DFT results

tetragonal Ta<sub>5</sub>Si<sub>3</sub>, -1% biaxial strain in the (110) plane; PET-MAD-S 1.6 (machine-learned potential); average volume per atom 15.5 Å3/atom; vs experimental value: unstrained Ta5Si3 (I4/mcm): volume 15.44 Å³/atom (diffraction)
ordered Zr<sub>0.5</sub>Ti<sub>0.5</sub>Si [Pm, #6]; GGA-PBEsol; theoretical VBM–CBM gap 0.00 eV
tetragonal BiOCl, at 2 GPa; PBE+D3(BJ); average volume per atom 18.0 Å3/atom; vs experimental value: BiOCl (P4/nmm) at ambient pressure: volume 18.49 Å³/atom (293 K, diffraction)
B1 In1 N2 [P-6m2, #187]; rev-vdW-DF2; average volume per atom 14.5 Å3/atom